Calculated properties

Formula, Symmetry, Case, Method, Volume [Å³ per atom], expt.
HfPdAu6, C2/m, "ordering with C2/m symmetry, 83% of pairs unlike", r2SCAN, 17.5, -
SrMg2Ag, Cmcm, -, PBEsol, 26.2, -
KAuCdS2, P2/c, -, PBEsol, 25.4, -
Mg4LaGa3, P4/mmm, -, optB86b-vdW, 22.3, -
ordered HgSe0.8Te0.2, P3m1, uniaxial [0001] strain of -1%, Stillinger-Weber (force field), 29.1, -
Cs2BeSi, Cmcm, -, PET-OMat-S (machine-learned potential), 36.4, -
Cd3Mg2Te5, R3m, +2.4% biaxial strain in the (0001) plane, PET-OMAD-S (machine-learned potential), 34.8, -
ordered Na0.8Li0.2I, R-3m, -, PBEsol, 31.4, -
Mo6IrRh, Pm-3, -, PBEsol, 15.0, -
SnMo2S5Te, P3m1, -, r²SCAN+D3(BJ), 20.5, -
LaNiO3, Imma, -3% (001) biaxial strain, SOGGA, 10.5, unstrained LaNiO3 (R-3c): volume 11.25 Å³/atom (diffraction)
FeCo2Ni2, R3m, -0.75% (0001) biaxial strain, PBEsol, 10.4, -